Calculated properties

Within HSE06 hybrid DFT, LiZnP (space group F-43m) (remark: without LO-TO splitting) is found to have a highest Γ-point phonon frequency of 367 cm⁻¹. When LiZnP (F-43m) is measured, the highest zone-centre phonon is 363 cm⁻¹ (Raman scattering).

La4Ti3O12 (space group R-3, #148) was studied in r2SCAN meta-GGA (remark: without LO-TO splitting), where its highest Γ-point phonon frequency equals 756 cm⁻¹.

K2Pd3O4 (space group R-3m) was studied in DFT (PBEsol) (remark: without LO-TO splitting), where its highest Γ-point phonon frequency equals 569 cm⁻¹.

Within r2SCAN meta-GGA, scandium aluminate (space group R-3, #148) (remark: without LO-TO splitting) is found to have a highest Γ-point phonon frequency of 709 cm⁻¹.

Na3ScBr6 (space group P21/c) was studied in r2SCAN meta-GGA (remark: without LO-TO splitting), where its highest Γ-point phonon frequency equals 258 cm⁻¹.

Within HSE06 hybrid DFT, indium(I) tetrafluoroborate (space group F-43m, #216) (remark: without LO-TO splitting) is found to have a highest Γ-point phonon frequency of 1073 cm⁻¹.

NaAsS2 (space group C2/c, #15) was studied in r2SCAN+rVV10 (remark: without LO-TO splitting), where its highest Γ-point phonon frequency equals 368 cm⁻¹.

Within r2SCAN meta-GGA, NaTaO3 (space group Fd-3m) (remark: without LO-TO splitting) is found to have a highest Γ-point phonon frequency of 907 cm⁻¹.

strontium niobium oxynitride (space group I4cm, #108) was studied in r2SCAN meta-GGA (remark: without LO-TO splitting), where its highest Γ-point phonon frequency equals 924 cm⁻¹.

Na3TbCl6 (space group R3, #146) was studied in r2SCAN meta-GGA (remark: without LO-TO splitting), where its highest Γ-point phonon frequency equals 266 cm⁻¹.

RbTlCl2 (space group Fm-3m, #225) was studied in r2SCAN+rVV10 (remark: without LO-TO splitting), where its highest Γ-point phonon frequency equals 143 cm⁻¹.

Within r2SCAN meta-GGA, Nd2V2O4(SeO3)4·H2O (space group C2/c, #15) (remark: without LO-TO splitting) is found to have a highest Γ-point phonon frequency of 3756 cm⁻¹.

Within r2SCAN meta-GGA, Na3VO4 (space group I-42m) (remark: without LO-TO splitting) is found to have a highest Γ-point phonon frequency of 830 cm⁻¹.

GaF3 (space group R-3c) was studied in r2SCAN meta-GGA (remark: without LO-TO splitting), where its highest Γ-point phonon frequency equals 663 cm⁻¹.

Na2LiNb3O9 (space group P3c1) was studied in r2SCAN meta-GGA (remark: without LO-TO splitting), where its highest Γ-point phonon frequency equals 912 cm⁻¹.

Within r2SCAN meta-GGA, CsRb2LuF6 (space group Pc) (remark: without LO-TO splitting) is found to have a highest Γ-point phonon frequency of 477 cm⁻¹.